Relaxed structures from a DFT study of Au on Mo's site in MoO3 (Pnma)

They can include metastable forms and reference structures, such as a clean host or a free molecule. Learned potentials proposed many of the starting structures, and made any amorphous part.

A periodic cell (AuMo31O96, charge -5), relaxed in r2SCAN+rVV10 with forces of up to 0.42 eV/Å left:
128
Lattice="0 7.3568 -7.8071 0 -7.3568 -7.8071 -13.7642 0 0" pbc="T T T"
Mo -5.419 0.913 -13.965
O -3.763 0.911 -13.794
O -1.252 -0.913 -13.692
O -7.752 0.909 -13.733
O -9.957 -0.871 -13.564
O -5.941 -0.939 -13.645
Mo -8.301 -0.916 -13.375
O -12.579 0.883 -13.329
Mo -1.503 -0.907 -11.984
Mo -1.491 2.765 -11.987
O -3.165 2.792 -11.854
O -5.67 -2.791 -11.789
O -3.178 -0.949 -11.849
O -5.661 0.921 -11.807
O -1.005 -2.766 -11.685
O -10.756 -2.586 -11.737
O -1.061 0.932 -11.674
O -8.055 2.707 -11.679
O -13.016 -0.94 -11.602
O -8.09 -0.878 -11.648
O -12.941 2.799 -11.624
Mo -12.308 0.921 -11.539
O -10.634 0.88 -11.488
Mo -12.394 -2.726 -11.442
Mo -5.492 -2.817 -10.055
Mo -5.428 0.891 -10.077
Mo -5.401 4.562 -10.06
O -3.77 0.913 -9.912
O -3.748 4.568 -9.858
O -1.238 -4.587 -9.845
O -10.073 -3.987 -9.812
O -3.834 -2.727 -9.845
O -5.922 -0.907 -9.762
O -1.349 -0.917 -9.828
O -1.32 2.776 -9.836
O -7.698 4.535 -9.805
O -5.842 -4.644 -9.732
O -12.533 -2.762 -9.703
O -7.679 -2.714 -9.74
O -12.648 0.922 -9.682
O -7.761 0.897 -9.741
O -5.929 2.729 -9.736
O -12.556 4.637 -9.71
O -9.934 -1.078 -9.601
O -9.949 2.779 -9.649
Mo -8.298 2.702 -9.456
Mo -8.277 -1.033 -9.43
Mo -8.871 -5 -9.233
O -9.919 -6.2 -8.504
Mo -1.394 -4.613 -8.11
Mo -1.516 -0.902 -8.099
Mo -1.496 2.761 -8.106
Mo -1.379 6.475 -8.109
O -5.65 -6.485 -7.878
O -3.068 -4.53 -7.887
O -5.656 -2.743 -7.862
O -3.181 -0.866 -7.882
O -5.634 0.912 -7.874
O -3.164 2.732 -7.902
O -5.647 4.567 -7.865
O -3.05 6.357 -7.872
O -1.089 -6.425 -7.795
O -13.04 -4.438 -7.793
O -1.048 -2.693 -7.773
O -12.968 -0.916 -7.835
O -10.671 0.914 -7.771
O -1.005 0.93 -7.794
O -12.96 2.774 -7.847
O -1.015 4.554 -7.781
O -13.019 6.327 -7.799
O -8.124 -4.432 -7.694
O -8.054 -0.922 -7.673
Mo -12.346 0.928 -7.671
O -8.099 2.761 -7.727
O -8.059 6.318 -7.727
O -10.75 -2.813 -7.56
O -10.749 4.647 -7.622
Mo -12.431 -2.776 -7.47
Mo -12.431 4.647 -7.486
Au -11.412 -6.426 -7.143
Mo -5.417 -2.755 -6.148
Mo -5.432 0.914 -6.147
Mo -5.434 4.579 -6.138
O -3.761 -2.737 -5.989
O -3.778 0.943 -5.953
O -3.781 4.553 -5.959
O -5.922 -4.607 -5.879
O -1.243 -4.587 -5.889
O -1.285 -0.889 -5.909
O -12.57 0.931 -5.906
O -1.302 2.75 -5.91
O -7.763 -2.75 -5.801
O -5.927 -0.919 -5.828
O -7.766 0.922 -5.832
O -5.974 2.745 -5.828
O -7.782 4.572 -5.782
O -9.985 -4.662 -5.705
O -12.686 -2.715 -5.717
O -9.995 -0.902 -5.713
O -9.982 2.742 -5.702
O -12.699 4.583 -5.745
Mo -8.319 -4.598 -5.609
Mo -8.338 -0.92 -5.581
Mo -8.335 2.744 -5.462
Mo -1.471 -0.91 -4.185
Mo -1.482 2.76 -4.185
O -5.603 -2.803 -3.982
O -3.139 -0.914 -4.005
O -5.638 0.901 -3.982
O -3.148 2.745 -3.984
O -0.987 -2.739 -3.878
O -8.078 -0.956 -3.852
O -12.907 -0.902 -3.932
O -0.967 0.928 -3.896
O -12.914 2.771 -3.943
O -10.693 -2.798 -3.83
Mo -12.318 0.939 -3.657
O -10.628 0.948 -3.748
O -8.176 2.671 -3.743
Mo -12.357 -2.752 -3.634
Mo -5.438 0.901 -2.253
O -1.237 -0.911 -2.038
O -7.701 0.777 -2.004
O -3.781 0.849 -2.047
O -12.58 0.946 -1.991
O -9.929 -1.128 -1.881
O -5.912 -0.981 -1.947
Mo -8.283 -1.01 -1.663

A periodic cell (AuMo63O192, charge -3), relaxed in r2SCAN+rVV10 with forces of up to 0.18 eV/Å left:
256
Lattice="0 0 -15.6142 13.7642 0 -7.8071 0 -14.7136 -7.8071" pbc="T T T"
Mo 12.307 -11.96 -27.632
O 10.65 -11.948 -27.45
O 8.116 -13.822 -27.432
O 12.793 -13.798 -27.356
O 12.816 -10.108 -27.317
Mo 8.321 -13.791 -25.698
O 9.98 -13.867 -25.52
O 12.51 -11.956 -25.455
O 9.919 -10.081 -25.493
O 5.979 -13.896 -25.428
O 7.926 -11.997 -25.379
O 12.517 -8.271 -25.447
Mo 4.842 -12.506 -24.605
O 3.854 -13.603 -23.757
Mo 12.305 -11.961 -23.732
Mo 12.303 -8.279 -23.72
Mo 12.312 -4.605 -23.732
O 10.648 -11.969 -23.552
O 10.654 -4.609 -23.564
O 8.096 -13.819 -23.504
O 8.127 -10.108 -23.474
O 10.647 -8.269 -23.544
O 8.131 -6.425 -23.494
O 12.841 -13.8 -23.436
O 12.826 -10.122 -23.42
O 12.843 -6.448 -23.415
O 12.84 -2.796 -23.416
Au 1.326 -13.802 -23.243
O 5.694 -11.732 -23.225
Mo 8.329 -13.796 -21.782
Mo 8.338 -10.113 -21.76
Mo 8.345 -6.441 -21.772
Mo 8.338 -2.777 -21.781
O 9.989 -13.805 -21.614
O 9.997 -10.12 -21.579
O 10.003 -6.429 -21.596
O 9.995 -2.799 -21.602
O 12.526 -0.945 -21.562
O 6.002 -13.803 -21.497
O 7.827 -11.962 -21.461
O 12.536 -11.971 -21.535
O 12.528 -8.282 -21.543
O 5.999 -6.421 -21.455
O 7.805 -4.603 -21.463
O 12.526 -4.619 -21.547
O 7.832 -8.268 -21.449
O 1.33 -13.8 -21.29
O 3.787 -11.996 -21.301
O 6 -10.09 -21.341
O 1.179 -10.036 -21.344
O 3.775 -8.265 -21.299
Mo 5.447 -11.945 -21.185
Mo 5.436 -8.264 -21.174
Mo 12.322 -11.962 -19.808
Mo 12.308 -8.277 -19.817
Mo 12.309 -4.604 -19.822
Mo 12.319 -0.925 -19.831
O 10.65 -8.277 -19.651
O 10.662 -0.95 -19.664
O 8.123 -13.813 -19.595
O 10.664 -11.974 -19.635
O 8.114 -10.122 -19.58
O 8.128 -6.435 -19.589
O 10.652 -4.612 -19.646
O 8.134 -2.781 -19.607
O 12.865 -13.798 -19.496
O 0.889 -11.908 -19.496
O 12.849 -10.122 -19.515
O 0.881 -8.26 -19.49
O 12.834 -6.445 -19.512
O 12.834 -2.778 -19.514
Mo 1.522 -13.802 -19.402
O 3.188 -13.826 -19.35
O 5.706 -11.991 -19.445
O 3.092 -10.128 -19.376
O 5.676 -8.222 -19.431
O 3.093 -6.437 -19.367
O 5.664 -4.605 -19.44
Mo 1.434 -10.124 -19.21
Mo 1.435 -6.445 -19.207
Mo 8.329 -13.814 -17.867
Mo 8.337 -10.121 -17.86
Mo 8.349 -6.445 -17.864
Mo 8.354 -2.77 -17.88
O 9.987 -13.834 -17.678
O 9.997 -10.089 -17.713
O 10.008 -6.451 -17.696
O 10.012 -2.773 -17.702
O 1.196 -13.8 -17.618
O 5.979 -13.823 -17.58
O 7.828 -11.969 -17.564
O 12.537 -11.938 -17.628
O 5.98 -10.123 -17.592
O 7.809 -8.28 -17.559
O 12.528 -8.273 -17.648
O 5.987 -6.443 -17.563
O 7.826 -4.616 -17.558
O 12.532 -4.606 -17.639
O 6.034 -2.814 -17.6
O 7.806 -0.96 -17.575
O 12.518 -0.934 -17.648
O 3.784 -11.947 -17.452
O 1.208 -10.079 -17.472
O 1.212 -6.434 -17.479
O 1.254 -2.779 -17.496
O 3.815 -1.091 -17.475
O 3.78 -8.289 -17.436
O 3.792 -4.596 -17.429
Mo 5.442 -11.977 -17.299
Mo 5.44 -8.295 -17.288
Mo 5.451 -4.625 -17.265
Mo 5.47 -1.004 -17.271
Mo 12.238 -11.94 -15.905
Mo 12.309 -8.278 -15.918
Mo 12.316 -4.603 -15.913
Mo 12.318 -0.926 -15.923
O 10.582 -11.792 -15.785
O 8.094 -13.815 -15.7
O 0.899 -11.956 -15.658
O 8.101 -10.116 -15.69
O 10.651 -8.269 -15.746
O 8.116 -6.442 -15.693
O 10.658 -4.602 -15.741
O 8.124 -2.774 -15.696
O 10.662 -0.934 -15.734
O 3.108 -13.805 -15.566
O 12.449 -13.799 -15.635
O 5.677 -11.969 -15.58
O 12.824 -10.089 -15.605
O 0.896 -8.275 -15.603
O 5.672 -8.279 -15.562
O 12.844 -6.433 -15.605
O 0.896 -4.617 -15.625
O 12.847 -2.763 -15.608
O 0.858 -1.015 -15.56
O 3.096 -10.12 -15.472
O 3.094 -6.434 -15.484
O 5.67 -4.595 -15.538
O 5.705 -1.017 -15.54
Mo 1.451 -13.798 -15.406
O 3.108 -2.758 -15.423
Mo 1.436 -10.121 -15.331
Mo 1.437 -6.437 -15.305
Mo 1.447 -2.769 -15.272
Mo 8.329 -13.805 -13.973
Mo 8.313 -10.12 -13.96
Mo 8.332 -6.439 -13.964
Mo 8.332 -2.763 -13.969
O 9.992 -13.798 -13.832
O 12.504 -11.939 -13.751
O 9.97 -10.101 -13.781
O 9.991 -6.438 -13.799
O 9.99 -2.764 -13.792
O 1.257 -13.798 -13.655
O 5.986 -13.825 -13.69
O 7.804 -11.967 -13.677
O 5.966 -10.108 -13.671
O 7.794 -8.274 -13.666
O 12.523 -8.262 -13.735
O 5.988 -6.431 -13.687
O 7.803 -4.6 -13.668
O 12.542 -4.596 -13.738
O 5.972 -2.772 -13.651
O 7.804 -0.93 -13.663
O 12.553 -0.912 -13.73
O 1.178 -10.135 -13.608
O 3.784 -8.248 -13.551
O 1.222 -6.432 -13.575
O 3.789 -0.867 -13.585
O 3.763 -11.986 -13.534
O 3.783 -4.619 -13.517
O 1.213 -2.844 -13.544
Mo 5.441 -8.276 -13.362
Mo 5.443 -4.607 -13.355
Mo 5.442 -0.914 -13.386
Mo 5.428 -11.963 -13.348
Mo 12.301 -8.277 -12.009
Mo 12.314 -4.601 -12.012
Mo 12.323 -0.921 -12.005
O 10.655 -4.596 -11.86
O 10.664 -0.921 -11.851
O 8.068 -10.127 -11.81
O 10.644 -8.265 -11.844
O 8.113 -6.428 -11.806
O 8.093 -2.771 -11.803
O 0.924 -11.971 -11.703
O 5.648 -12.004 -11.672
O 3.072 -10.012 -11.69
O 0.872 -8.269 -11.721
O 12.837 -6.432 -11.708
O 0.891 -4.621 -11.686
O 12.858 -2.757 -11.711
O 0.884 -0.978 -11.689
O 5.643 -0.933 -11.655
O 3.121 -13.8 -11.552
O 5.652 -8.239 -11.645
O 3.094 -6.458 -11.556
O 5.667 -4.619 -11.631
O 3.101 -2.749 -11.576
Mo 1.462 -13.79 -11.412
Mo 1.438 -10.094 -11.419
Mo 1.437 -6.439 -11.395
Mo 1.443 -2.761 -11.399
Mo 8.257 -10.155 -10.076
Mo 8.335 -6.452 -10.075
Mo 8.321 -2.783 -10.076
O 9.995 -6.416 -9.902
O 9.981 -2.795 -9.929
O 3.695 -11.555 -9.784
O 7.848 -8.247 -9.757
O 7.796 -4.602 -9.759
O 12.533 -4.606 -9.848
O 5.981 -2.783 -9.773
O 7.797 -0.94 -9.767
O 12.523 -0.946 -9.826
O 1.251 -13.8 -9.66
O 1.278 -10.085 -9.688
O 6.08 -10.039 -9.736
O 1.214 -6.447 -9.667
O 5.998 -6.442 -9.737
O 1.226 -2.803 -9.662
O 3.821 -8.411 -9.595
O 3.792 -4.639 -9.618
O 3.786 -0.966 -9.626
Mo 5.444 -0.958 -9.471
Mo 5.485 -8.383 -9.408
Mo 5.452 -4.656 -9.447
Mo 12.244 -0.945 -8.101
O 10.591 -1.103 -7.963
O 8.123 -2.778 -7.894
O 0.894 -8.266 -7.812
O 0.908 -4.608 -7.792
O 0.906 -0.932 -7.846
O 0.867 -11.869 -7.749
O 3.101 -6.46 -7.665
O 5.67 -4.603 -7.716
O 3.108 -2.77 -7.665
O 5.669 -0.954 -7.743
O 5.693 -8.277 -7.646
Mo 1.446 -10.117 -7.456
O 3.108 -10.137 -7.546
Mo 1.444 -6.454 -7.496
Mo 1.449 -2.767 -7.518
O 5.99 -2.77 -5.869
O 7.818 -0.938 -5.869
O 1.222 -6.447 -5.767
O 1.212 -2.748 -5.788
O 3.786 -4.61 -5.723
O 3.786 -0.908 -5.729
Mo 5.445 -4.599 -5.556
Mo 5.447 -0.922 -5.57
O 0.9 -4.602 -3.91
O 0.927 -0.909 -3.896
O 3.101 -2.788 -3.804
O 5.678 -0.974 -3.848
Mo 1.448 -2.77 -3.607

A periodic cell (AuMo63O192, charge -1), relaxed in r2SCAN+rVV10 with forces of up to 0.16 eV/Å left:
256
Lattice="0 0 -15.6142 13.7642 0 -7.8071 0 -14.7136 -7.8071" pbc="T T T"
Mo 12.351 -11.985 -27.657
O 10.691 -11.96 -27.516
O 8.109 -13.79 -27.405
O 12.822 -13.815 -27.355
O 12.857 -10.133 -27.341
Mo 8.33 -13.793 -25.678
Mo 8.323 -10.118 -25.676
O 9.985 -13.778 -25.51
O 12.505 -11.966 -25.466
O 9.979 -10.138 -25.52
O 5.987 -13.791 -25.378
O 7.785 -11.954 -25.367
O 12.526 -8.307 -25.449
Mo 12.313 -11.974 -23.739
Mo 12.292 -8.303 -23.725
Mo 12.249 -4.637 -23.729
O 10.631 -8.307 -23.568
O 10.588 -4.657 -23.563
O 8.109 -13.795 -23.499
O 10.657 -11.967 -23.538
O 8.099 -10.113 -23.501
O 8.097 -6.439 -23.498
O 12.837 -13.806 -23.431
O 12.836 -10.14 -23.416
O 12.814 -6.479 -23.414
O 12.743 -2.839 -23.409
O 5.621 -11.972 -23.342
Au 1.53 -14.081 -23.165
O 2.106 -12.245 -23.181
Mo 8.329 -13.796 -21.772
Mo 8.323 -10.114 -21.774
Mo 8.317 -6.44 -21.771
Mo 8.319 -2.765 -21.769
O 9.984 -13.803 -21.601
O 9.979 -10.116 -21.606
O 9.972 -6.455 -21.599
O 9.972 -2.782 -21.584
O 5.995 -13.792 -21.456
O 7.797 -11.952 -21.473
O 12.569 -11.986 -21.53
O 5.952 -10.115 -21.474
O 7.784 -8.278 -21.468
O 12.504 -8.308 -21.548
O 5.962 -6.435 -21.459
O 7.782 -4.601 -21.464
O 12.49 -4.65 -21.545
O 12.463 -0.957 -21.541
O 1.221 -10.108 -21.388
O 3.795 -11.998 -21.297
O 3.769 -8.243 -21.285
O 1.403 -13.97 -21.226
Mo 5.426 -8.272 -21.154
Mo 5.449 -11.955 -21.149
Mo 12.324 -11.97 -19.808
Mo 12.299 -8.295 -19.821
Mo 12.286 -4.621 -19.818
Mo 12.302 -0.938 -19.811
O 10.662 -11.975 -19.677
O 8.111 -13.79 -19.591
O 8.085 -10.116 -19.6
O 10.64 -8.304 -19.649
O 8.089 -6.435 -19.593
O 10.627 -4.623 -19.642
O 8.089 -2.762 -19.589
O 10.646 -0.931 -19.609
O 12.879 -13.806 -19.467
O 0.927 -11.945 -19.496
O 12.86 -10.135 -19.509
O 0.889 -8.282 -19.529
O 12.814 -6.465 -19.509
O 12.806 -2.792 -19.513
Mo 1.549 -13.831 -19.353
O 5.68 -11.946 -19.424
O 3.102 -10.13 -19.381
O 5.67 -8.282 -19.43
O 3.083 -6.444 -19.355
O 5.647 -4.593 -19.427
O 3.217 -13.818 -19.278
Mo 1.443 -10.141 -19.212
Mo 1.422 -6.461 -19.201
Mo 8.325 -13.795 -17.863
Mo 8.316 -10.114 -17.873
Mo 8.311 -6.435 -17.867
Mo 8.318 -2.762 -17.864
O 9.98 -13.792 -17.682
O 9.973 -10.109 -17.724
O 9.967 -6.436 -17.701
O 9.973 -2.775 -17.7
O 1.194 -13.833 -17.574
O 5.956 -13.798 -17.564
O 7.794 -11.955 -17.56
O 12.446 -11.943 -17.623
O 5.968 -10.114 -17.555
O 7.784 -8.274 -17.563
O 12.514 -8.279 -17.647
O 5.947 -6.434 -17.563
O 7.773 -4.596 -17.558
O 12.489 -4.612 -17.63
O 5.939 -2.749 -17.559
O 7.796 -0.918 -17.567
O 12.512 -0.944 -17.632
O 1.223 -10.082 -17.48
O 1.193 -6.48 -17.476
O 1.198 -2.784 -17.49
O 3.78 -11.922 -17.413
O 3.769 -8.289 -17.423
O 3.759 -4.598 -17.414
O 3.772 -0.839 -17.352
Mo 5.433 -11.954 -17.256
Mo 5.424 -8.277 -17.257
Mo 5.415 -4.596 -17.254
Mo 5.435 -0.907 -17.252
Mo 12.203 -11.966 -15.896
Mo 12.277 -8.286 -15.92
Mo 12.276 -4.605 -15.906
Mo 12.3 -0.932 -15.911
O 10.617 -8.276 -15.762
O 8.086 -13.8 -15.691
O 0.9 -11.959 -15.678
O 10.548 -11.864 -15.731
O 8.101 -10.108 -15.693
O 8.086 -6.435 -15.691
O 10.617 -4.597 -15.73
O 8.095 -2.755 -15.689
O 10.64 -0.922 -15.738
O 12.558 -13.804 -15.64
O 12.803 -10.102 -15.616
O 0.889 -8.302 -15.578
O 12.806 -6.432 -15.603
O 0.849 -4.65 -15.646
O 12.817 -2.767 -15.591
O 3.11 -13.803 -15.539
O 5.668 -11.961 -15.529
O 3.097 -10.126 -15.466
O 5.65 -8.272 -15.531
O 3.077 -6.45 -15.473
O 5.646 -4.595 -15.529
O 3.042 -2.746 -15.456
O 0.693 -1.124 -15.528
O 5.694 -0.902 -15.532
Mo 1.449 -13.8 -15.393
Mo 1.436 -10.142 -15.321
Mo 1.417 -6.465 -15.304
Mo 1.386 -2.845 -15.251
Mo 8.326 -13.8 -13.967
Mo 8.316 -10.113 -13.965
Mo 8.312 -6.438 -13.965
Mo 8.319 -2.761 -13.961
O 9.984 -13.815 -13.818
O 12.598 -11.966 -13.778
O 9.97 -10.089 -13.783
O 9.968 -6.45 -13.798
O 9.974 -2.758 -13.789
O 1.228 -13.777 -13.654
O 5.968 -13.799 -13.656
O 7.8 -11.957 -13.664
O 5.96 -10.115 -13.667
O 7.775 -8.274 -13.659
O 12.499 -8.28 -13.741
O 5.954 -6.433 -13.658
O 7.783 -4.597 -13.658
O 12.524 -4.61 -13.731
O 5.952 -2.754 -13.663
O 7.79 -0.92 -13.654
O 12.53 -0.909 -13.723
O 1.199 -10.188 -13.591
O 1.201 -6.413 -13.582
O 3.79 -0.872 -13.577
O 3.777 -11.968 -13.528
O 3.769 -8.271 -13.52
O 3.764 -4.599 -13.518
O 1.207 -2.896 -13.519
Mo 5.433 -11.957 -13.364
Mo 5.425 -8.275 -13.357
Mo 5.418 -4.596 -13.352
Mo 5.441 -0.914 -13.353
Mo 12.309 -8.297 -12.014
Mo 12.296 -4.616 -12.006
Mo 12.312 -0.927 -11.998
O 10.635 -4.616 -11.86
O 8.088 -10.117 -11.787
O 0.891 -8.266 -11.797
O 10.651 -8.295 -11.827
O 8.092 -6.437 -11.789
O 8.081 -2.76 -11.79
O 10.653 -0.907 -11.835
O 12.831 -6.453 -11.71
O 0.848 -4.639 -11.655
O 12.83 -2.77 -11.708
O 3.093 -13.82 -11.639
O 0.932 -11.984 -11.582
O 5.665 -11.953 -11.638
O 3.114 -10.112 -11.619
O 5.66 -8.278 -11.632
O 3.075 -6.421 -11.573
O 5.647 -4.592 -11.626
O 0.875 -1.011 -11.628
O 5.632 -0.929 -11.625
O 3.086 -2.758 -11.544
Mo 1.454 -13.824 -11.357
Mo 1.457 -10.096 -11.432
Mo 1.416 -6.448 -11.393
Mo 1.426 -2.781 -11.368
Mo 8.321 -6.44 -10.063
Mo 8.321 -2.764 -10.065
O 9.977 -6.452 -9.903
O 9.978 -2.789 -9.923
O 5.955 -10.114 -9.75
O 7.788 -8.279 -9.756
O 5.975 -6.432 -9.76
O 7.79 -4.601 -9.755
O 12.481 -4.641 -9.843
O 12.503 -0.962 -9.822
O 7.797 -0.922 -9.76
O 3.786 -11.985 -9.665
O 1.274 -9.898 -9.729
O 3.784 -8.228 -9.655
O 1.208 -6.492 -9.661
O 5.969 -2.763 -9.75
O 1.389 -13.968 -9.605
O 3.774 -4.604 -9.608
O 1.214 -2.831 -9.628
O 3.776 -0.964 -9.587
Mo 5.438 -11.952 -9.461
Mo 5.433 -8.265 -9.454
Mo 5.429 -4.597 -9.446
Mo 5.431 -0.925 -9.442
O 0.889 -11.692 -8.172
Mo 12.235 -0.947 -8.099
O 10.573 -1.043 -7.957
O 8.106 -2.763 -7.883
O 0.836 -8.219 -7.757
O 0.876 -4.599 -7.799
O 0.897 -0.941 -7.816
O 3.129 -9.845 -7.686
O 5.633 -8.264 -7.723
O 3.083 -6.42 -7.654
O 5.654 -4.602 -7.719
O 5.672 -0.922 -7.717
O 3.099 -2.767 -7.644
Mo 1.472 -9.975 -7.489
Mo 1.424 -6.392 -7.484
Mo 1.439 -2.752 -7.503
O 1.212 -6.412 -5.756
O 1.202 -2.78 -5.772
O 5.961 -2.761 -5.849
O 7.789 -0.923 -5.846
O 3.77 -4.599 -5.702
O 3.774 -0.923 -5.729
Mo 5.426 -4.597 -5.54
Mo 5.428 -0.92 -5.547
O 0.887 -4.615 -3.881
O 0.9 -0.926 -3.912
O 5.633 -0.921 -3.814
O 3.089 -2.755 -3.745
Mo 1.427 -2.778 -3.591
